Computed values

Formula, Symmetry, System, experiment, Method, Remark, Result
Sc3Ir2Ga4, -, "(001) film, about 14 Å thick (on the ordered crystal's own axes)", -, HSE06, -, density of states N(E) averaged over approximately EF ± 0.2 eV 0.419 states/eV per atom
Ca1 Li1 Sb1 (0 0 1), "Pnma, no. 62", film 12.3 angstroms in thickness, -, HSE12, -, absorptance of the freestanding film at 589 nm 7.327 %; absorptance of the freestanding film at 193 nm 15.43 %
Fe3 Li4 Nb1 O12, "P2, no. 3", "neutral lithium on the iron site (Li_Fe) (site 3 of 3), relative to the pure elements, supercell of 40 atoms", -, HSE06, not the ground state; doubtful: it includes the strain energy of another functional's geometry, defect formation enthalpy ΔHf 4.5 eV
Ag5 Sn1, "R32, no. 155", -, -, PBEsol, -, bulk modulus B 108 GPa
Ta2Mo, P4/nmm, "Mn substituting for Mo, 1 in 8", -, PBEsol, -, substitution energy 0.4 eV
Ag1 Bi1 F2 S1 (1 0 0), "Cmcm, no. 63", film 3.8 angstroms in thickness, -, r2SCAN, -, VBM depth below vacuum 6.4 eV
WSe2 (tungsten diselenide), "P-6m2, no. 187", "tantalum-for-tungsten substitution (Ta_W) (site 1 of 3), 1 out of 12", "WSe2 (P-6m2): optical gap = 1.61 eV (film, 1 layer, optical absorption edge)", PBEsol, -, calculated largest Eg near the Fermi energy 0.811 eV; calculated gap between the highest occupied and lowest unoccupied levels 0.000 eV
Hf2Co3Si4, P21/c, -, -, HSE06, -, calculated electronic band gap 0.0 eV
Co3PtNi2, I41/amd, "(001) surface, 15.8 Å film", -, PBEsol, -, vacuum work function 4.8 eV
Bi1 Ca5 Si2, "Fmmm, no. 69", "neutral silicon vacancy defect (Vac_Si), 32-atom simulation cell", -, PBEsol, -, density of states N(E) averaged over approximately EF ± 0.4 eV 0.461 states/eV per atom
Ca1 O5 V2, "P21/m, no. 11", "hafnium-for-calcium substitution (Hf_Ca), 1 out of 4", -, HSE06, -, substitution energy 0.9 eV
InSbSe3, P3m1, "sheet, 3 layers", -, r2SCAN+D3(BJ)-ATM, -, cleavage energy 0.3 J m-2
B1 Ga3 N2 P2, "P3m1, no. 156", -, -, PBEsol, without LO-TO splitting, highest Γ-point phonon frequency 865 1/cm
Ag5 Al3 (1 0 0), "C2/m, no. 12", film 9.2 angstroms in thickness, -, TM, -, vacuum work function 4.3 eV
ZnGeN2, R3m, "neutral Ge vacancy, 28-atom cell", "undoped ZnGeN2 (Pna21): band gap = 3.2 eV (powder, diffuse reflectance at room temperature)", PBEsol+D3, "doubtful: the moment doesn't fit the electron count, so bands are partly filled on this k-mesh", calculated largest Eg near the Fermi energy 0.464 eV; calculated gap between the highest occupied and lowest unoccupied levels 0.000 eV
Al2 C4 Ta5 Ti1, "P3m1, no. 156", -, -, PBEsol, -, density of states N(E) averaged over approximately EF ± 0.4 eV 0.288 states/eV per atom
Si4C, Imm2, "neutral Si vacancy (site 3 of 5), 30-atom cell", -, r2SCAN+rVV10, -, density of states N(E) averaged over approximately EF ± 0.4 eV 0.070 states/eV per atom
Ga1 Mg1 Pt2 (11-20), "P63/mmc, no. 194", film 10.6 angstroms in thickness, -, rev-vdW-DF2, -, vacuum work function 4.8 eV
Al8 La1 Sc3, "P3m1, no. 156", "niobium-for-scandium substitution (Nb_Sc) (next to 12 Al, 1 La and 3 Sc), 1 out of 9", -, HSE06, -, density of states N(E) averaged over approximately EF ± 0.4 eV 0.418 states/eV per atom
Au1 Co2 V2 (1 0 0), "P4/mbm, no. 127", film 13.6 angstroms in thickness, -, rev-vdW-DF2, doubtful: it includes the strain energy of another functional's geometry, surface energy per unit area 2.7 J m-2
Al4 La3 Si6, "P-3m1, no. 164", "neutral aluminum vacancy defect (Vac_Al) (site 1 of 2), 52-atom simulation cell", -, r2SCAN, -, average outward movement of the atoms coordinating the defect site -0.024 Å; maximum atomic displacement in the host lattice 0.136 Å
As1 S2 Sb2, "C2/m, no. 12", -, -, r2SCAN-L, doubtful: it includes the strain energy of another functional's geometry, ΔHf -0.2 eV/atom
La2Rh2In3, C2/m, "(100) surface, 4.7 Å film", -, PBEsol, -, surface energy per unit area 0.9 J m-2
In3Ga3N4As2, Cm, "neutral Ga-on-In antisite (next to 1 N), 36-atom cell, from the pure elements", -, HSE06, doubtful: it includes the strain energy of another functional's geometry, defect formation enthalpy ΔHf -1.1 eV
Mo3VSe8, Pmm2, "neutral Se vacancy (site 2 of 4), 24-atom cell", -, r2SCAN+rVV10, -, spin polarization around the Fermi energy -11.34 %; net spin magnetisation per cell 1.741 Bohr magnetons; largest on-site spin moment 1.248 Bohr magnetons
Ir2 Ti1, "Cmmm, no. 65", -, -, PET-MAD-S 1.6 (machine-learned potential), -, lowest zone-centre optic mode frequency (negative when imaginary) 87.30 1/cm
La6SbTe3S2, C2/m, "(010) surface, 19.6 Å film", -, r2SCAN+SOC, doubtful: it includes the strain energy of another functional's geometry, surface energy per unit area 0.9 J m-2
Ag1 Al1 Mo3 Nb3, "R3, no. 146", -, -, HSE06, -, bulk modulus B 203 GPa
Hf4 Ni2 Pd1 Pt1 Si4, "Pm, no. 6", -, -, PBEsol, -, electron band mass 0.81 m_0
Mo5Si3 (pentamolybdenum trisilicide), "C2/c, no. 15", "iron-for-silicon substitution (Fe_Si) (next to 8 Mo and 2 Si), 1 out of 12", -, MACE-MPA-0 (machine-learned potential), -, substitution energy 0.8 eV
Sc3Rh, Pnma, "(010) surface, 12.6 Å film", -, r2SCAN, -, vacuum work function 3.0 eV
Se7 Ta2 Te1 W2, "Pm, no. 6", "niobium-for-tantalum substitution (Nb_Ta) (next to 6 Se), doped with 25% niobium", -, HSE06+D3(BJ), "doubtful: the cells may differ in a second way, such as a distortion that only some of them made, so their differences needn't come from the stated change", density of states N(E) averaged over approximately EF ± 0.4 eV 0.283 states/eV per atom